Simulation summary

orthorhombic Cu2CsCl3 (space group Cmcm); GLLB-SC; computed E_g^dir: 4.628 eV [observed: Cu2CsCl3 (Cmcm): optical gap = 4.33 eV (film, 90 K, optical absorption)]